Within PET-OMAD-S (machine-learned potential), cubic ZnSe is found to have a volume of 22 Å³/atom. As measured, it has a volume of 22.55 Å³/atom (diffraction).

A sheet of Mg2ZnCl6 in C2/m (2 layers) was studied in LDA, where its hole mass (harmonic mean over directions) equals 2.290 m_e.